First-principles data

crystal; symmetry; case; theory; volume per atom [Å3/atom]; observed
Sr2SnTiO6; P4/mmm, tetragonal; -; DFT-LDA; 12.4; -
LaAg2; P6/mmm, hexagonal; -; rev-vdW-DF2; 24.7; -
rubidium graphite; P6/mmm, hexagonal; (0001)-plane biaxial strain: +1%; PET-MAD-S 1.6 (machine-learned potential); 13.7; -
TaVC2; P4/mmm, tetragonal; -; optB86b-vdW; 10.2; -
BaAlGeH; P3m1, trigonal; -; DFT (PBEsol); 20.7; volume 21.32 Å³/atom (300 K, diffraction)
magnesium germanium nitride; R-3m, rhombohedral; uniaxially strained by +1.6% along [0001]; DFT (PBE); 9.8; -
PbTiSe3; R3m, rhombohedral; -; rev-vdW-DF2; 24.9; -
Cd2MgZnS2Se2; Fmm2, orthorhombic; uniaxially strained by -2.4% along [010]; DFT (PBE); 25.3; -
HfSn3S8; P-4m2, tetragonal; P = 1.5 GPa; r2SCAN+D3(BJ); 21.8; -
Ga8NAs4Sb3; P3m1, trigonal; -; PET-OMat-S (machine-learned potential); 24.6; -
ScCr2Si2; P2/c, monoclinic; -; DFT (PBE); 14.3; -
Au2O3; Fdd2; -; SevenNet-l3i5 (machine-learned potential); 14.1; volume 12.95 Å³/atom (diffraction)
Ti2Ta2Ru5Al; Amm2, orthorhombic; uniaxially strained by +1% along [001]; r2SCAN meta-GGA; 14.8; -
hcp cobalt; -; P = 6 GPa; SevenNet-0 (machine-learned potential); 10.1; Co (P63/mmc) at ambient pressure: volume 11.08 Å³/atom (diffraction)
CdMn3S4; P-3m1, trigonal; P = 1.5 GPa; PET-OMat-S (machine-learned potential); 16.8; -
MgIr2Si; Fm-3m, cubic; -; DFT (PBEsol); 13.3; -
VMnCoGa; P-43m, cubic; -; DFT (PBE); 11.9; -
NbMo; Pm-3m, cubic; -; optB88-vdW; 16.8; -
Mg3Cd3SeTe5; P3m1, trigonal; (10-10)-plane biaxial strain: +1.2%; DFT (PBEsol); 33.1; -
Cs2ZnS2; Ibam, orthorhombic; (001)-plane biaxial strain: +1.5%; DFT (PBE); 34.0; -
rutile hafnium oxide; -; P = 6 GPa; DFT (PBE); 12.4; HfO2 (P21/c) at ambient pressure: volume 11.53 Å³/atom (diffraction)
tantalum pentoxide; Cmmm, orthorhombic; (010)-plane biaxial strain: -1%; PET-MAD-S 1.6 (machine-learned potential); 13.6; unstrained Ta2O5 (Pmmm): volume 12.73 Å³/atom (diffraction)
Ag3In3GaSb; Pm, monoclinic; -; DFT (PBE); 23.6; -
BaGe; Cmcm; -; PET-OMAD-S (machine-learned potential); 31.9; volume 32.45 Å³/atom (diffraction)
LuScSi2O7; C2; -; DFT (PBE); 12.2; -
VCoSi; Pnma; -1% biaxial strain in the (001) plane; DFT (PBE); 11.9; unstrained VCoSi (Pnma): volume 12.23 Å³/atom (293 K, diffraction)
K3Cl2Br; I4/mmm, tetragonal; -; PET-OMAD-S (machine-learned potential); 32.1; -
HfTiO4; Pnc2; -1.2% biaxial strain in the (001) plane; DFT (PBEsol); 11.0; -
MnFe2Ni; P4/mmm, tetragonal; uniaxially strained by +2% along [001]; MEAM (force field); 11.8; -
NiCuAl; P3m1, trigonal; -; SevenNet-0 (machine-learned potential); 12.5; -
Be12Pt; I4/mmm, tetragonal; uniaxially strained by +0.75% along [001]; DFT (PBE); 8.5; -
Cu6Sn5; C2/c; +1.5% biaxial strain in the (001) plane; DFT-LDA; 17.1; unstrained Cu6Sn5 (C2/c): volume 17.78 Å³/atom (diffraction)